First-principles data

HfZrCTe [P-6m2]
functional: PET-OMAD-S (machine-learned potential)
remark: without LO-TO splitting
highest phonon wavenumber at q = 0 (without LO–TO splitting): 529 cm-1

ordered CdSe0.2Te0.8 [R3m], -1% biaxial strain parallel to (0001)
functional: PET-OMat-S (machine-learned potential)
remark: without LO-TO splitting
highest phonon wavenumber at q = 0 (without LO–TO splitting): 174 cm-1

Ca2AgY intermetallic [P4mm]
functional: PET-OMAD-S (machine-learned potential)
remark: without LO-TO splitting
highest phonon wavenumber at q = 0 (without LO–TO splitting): 160 cm-1

AlN [F-43m], -0.75% uniaxial strain along [111]
functional: GGA-PBEsol
remark: without LO-TO splitting
highest phonon wavenumber at q = 0 (without LO–TO splitting): 660 cm-1
measured: AlN (F-43m): highest zone-centre phonon 646 cm⁻¹ (film, infrared spectroscopic ellipsometry)

fluorite calcium fluoride, relaxed from Immm
functional: r²SCAN
remark: without LO-TO splitting
highest phonon wavenumber at q = 0 (without LO–TO splitting): 331 cm-1
measured: highest zone-centre phonon 320 cm⁻¹ (fluorite, Raman spectroscopy)

Ta5Zn intermetallic [P-62m]
functional: GGA-PBEsol
remark: without LO-TO splitting
highest phonon wavenumber at q = 0 (without LO–TO splitting): 184 cm-1

mercury platinum chloride (HgPtCl6) [C2/m], +1.5% uniaxial strain parallel to [001]
functional: HSE06+D3
remark: without LO-TO splitting
highest phonon wavenumber at q = 0 (without LO–TO splitting): 346 cm-1

AuSiAs [R3m]
functional: GGA-PBEsol
remark: without LO-TO splitting
highest phonon wavenumber at q = 0 (without LO–TO splitting): 486 cm-1

Sr2SeH2 [I4/mmm]
functional: BEEF-vdW
remark: without LO-TO splitting
highest phonon wavenumber at q = 0 (without LO–TO splitting): 934 cm-1

In2O3 (indium oxide) [P6_3/mmc]
functional: LC-ωPBE+SOC
remark: without LO-TO splitting
highest phonon wavenumber at q = 0 (without LO–TO splitting): 645 cm-1
measured: In2O3 (Ia-3): highest zone-centre phonon 636 cm⁻¹ (at 10 K, by Raman spectroscopy, on a single crystal)

CaTlSeCl [R3m], in the CaTlSeBr lattice
functional: rVV10
remark: without LO-TO splitting
highest phonon wavenumber at q = 0 (without LO–TO splitting): 207 cm-1

ZnMoO4 [P21/c]
functional: GGA-PBEsol
remark: without LO-TO splitting
highest phonon wavenumber at q = 0 (without LO–TO splitting): 998 cm-1
measured: ZnMoO4 (P2/c): highest zone-centre phonon 878 cm⁻¹ (powder, FT-Raman)

manganese cobalt bismuth antimonide (Mn4Co4BiSb3) [P-43m], in the Mn4Rh4BiSb3 lattice
functional: PET-OMat-S (machine-learned potential)
remark: without LO-TO splitting
highest phonon wavenumber at q = 0 (without LO–TO splitting): 170 cm-1

scheelite-type lutetium orthovanadate [I4_1/a], under an applied pressure of 20 GPa
functional: HSE12s
remark: without LO-TO splitting
highest phonon wavenumber at q = 0 (without LO–TO splitting): 956 cm-1
measured: LuVO4 (I41/a) at ambient pressure: highest zone-centre phonon 830 cm⁻¹ (Raman)

Ta2O5 (tantalum pentoxide) [Cmmm], under an applied pressure of 9 GPa
functional: HSE
remark: without LO-TO splitting
highest phonon wavenumber at q = 0 (without LO–TO splitting): 924 cm-1

Ru (ruthenium), +2% uniaxial strain parallel to [1-100]
functional: EAM (force field)
remark: without LO-TO splitting
highest phonon wavenumber at q = 0 (without LO–TO splitting): 338 cm-1